Calculated properties

Sn2Ge3Si3 [Amm2] by HISS → electron effective mass 0.12 m₀
MoAlGe [P3_212], lattice fixed to that of MoSiGe by PBEsol → calculated band gap 0.00 eV
Ga2AlN2P [Imm2], +0.5% biaxial strain in the (100) plane by WC → strain energy per atom 0.619 meV/atom, mean in-plane stress σ_∥ (positive = tensile) 1.495 GPa
2H-tungsten diselenide, -3% uniaxial strain parallel to [11-20] by PET-OMAD-S+D3(BJ) (machine-learned potential) → atomic volume 18.5 Å3/atom [experimental value: unstrained WSe2 (P63/mmc): volume = 20.26 Å³/atom (diffraction)]
InAl2BSb4 [R3m] by BLYP → DOS within ~0.2 eV of E_F 0.065 states/eV per atom
Ru2Co2Ni [P2/m], -2% (001) biaxial strain by r²SCAN → net magnetic moment μ 0.93 μB per atom
cubic sodium tetraselenophosphate by HSE06 → atomic volume 24.6 Å3/atom
LuSc2InGaN5 [Imm2] by SCAN (remark: doubtful: it includes the strain energy of another functional's geometry) → ΔE_f -1.24 eV/atom
MgBiO3 [R-3] by MACE-MPA-0 (machine-learned potential) → lowest optical phonon frequency at Γ (imaginary shown as negative) 89.77 cm⁻¹
HfNiRhIn [F-43m] by rSCAN → DOS within ~0.2 eV of E_F 0.633 states/eV per atom, Fermi-surface average of v_F 4.434 10⁵ m/s
Ta2Pb [I4/mmm], -1.2% (110) biaxial strain by PBEsol → lowest optical phonon frequency at Γ (imaginary shown as negative) 118.7 cm⁻¹
cadmium cyanamide [R-3m], +0.8% (11-20) biaxial strain by SevenNet-l3i5+D3(BJ) (machine-learned potential) → strain energy per atom 0.837 meV/atom, mean in-plane stress σ_∥ (positive = tensile) 1.252 GPa
ZnGeO3 [Pmma] by rVV10 → lowest optical phonon frequency at Γ (imaginary shown as negative) -33.10 cm⁻¹
AsSeCl [P3m1], -1.5% biaxial strain in the (0001) plane by revM11 → calculated band gap 6.01 eV
3R-MoSSe [R3m] by PBE0 → calculated direct gap E_g,dir 2.759 eV
MgCd4S2Se3 [R3m], -4.5% uniaxial strain along [0001] by r²SCAN → lowest optical phonon frequency at Γ (imaginary shown as negative) 25.33 cm⁻¹, average ε_∞ 5.685, directionally averaged long-wavelength refractive index 2.384
CsIn2 [Imma] by HSEsol+SOC → DOS within ~0.2 eV of E_F 0.682 states/eV per atom
CsRbS [R-3m] by SCAN (remark: doubtful) → hole effective mass m_h* harmonically averaged over directions 2.747 m₀
Mo6RhAg [Pm-3] by optB86b-vdW → calculated band gap 0.00 eV
Mn3B4 [Immm] by r2SCAN-L → ΔE_f -0.40 eV/atom [experimental value: formation enthalpy = -236.4 kJ/mol (orthorhombic, 298 K)]
Hf2RhAu [P4/mmm] by r²SCAN → ΔE_f -0.65 eV/atom
RbK2P [Fm-3m] by HSE06 → calculated band gap 1.67 eV
Hf2N2Te [Immm] by PBEsol → B_0 125 GPa
ZnHfN2 [I-42d], +2.4% (001) biaxial strain by r2SCAN+D3(BJ) → lowest optical phonon frequency at Γ (imaginary shown as negative) 143.7 cm⁻¹, average ε_∞ 6.242, directionally averaged long-wavelength refractive index 2.498, birefringence (n_e − n_o) 0.005
NbNi2Al3 [P4/mmm] by PET-OMat-S (machine-learned potential) → atomic volume 13.6 Å3/atom
ordered Ca2Ta0.5Nb0.5N3 [C2] by r2SCAN+rVV10 → ΔE_f -1.48 eV/atom
ordered In0.75Al0.25P0.625As0.375 [Cm] by PBEsol → atomic volume 25.0 Å3/atom
ordered Zn2AsI0.5Br0.5 [I-4] by r2SCAN+D3(BJ) → hole effective mass m_h* harmonically averaged over directions 0.601 m₀, maximum zone-centre vibrational frequency of the computational cell 301.6 cm⁻¹, Zn2AsBr–Zn2AsI mixing energy (I-42d endmembers as reference) 5.040 meV/atom
ordered LiLuS0.5Te1.5 [C2] by MACE-MPA-0 (machine-learned potential) → atomic volume 32.9 Å3/atom
CuAl2-type iron digermanide, +2.4% (110) biaxial strain by HSE06 (remark: doubtful) → strain energy per atom 9.284 meV/atom, mean in-plane stress σ_∥ (positive = tensile) 3.735 GPa
AlNiCu2 [Pmm2], lattice fixed to that of IrNiCu2 by r²SCAN → electron-phonon coupling strength λ 0.234, electron mean free path (EMFP) at room temperature 14.41 nm
Al5C3N [P6_3mc] by r²SCAN → static dielectric constant 14.0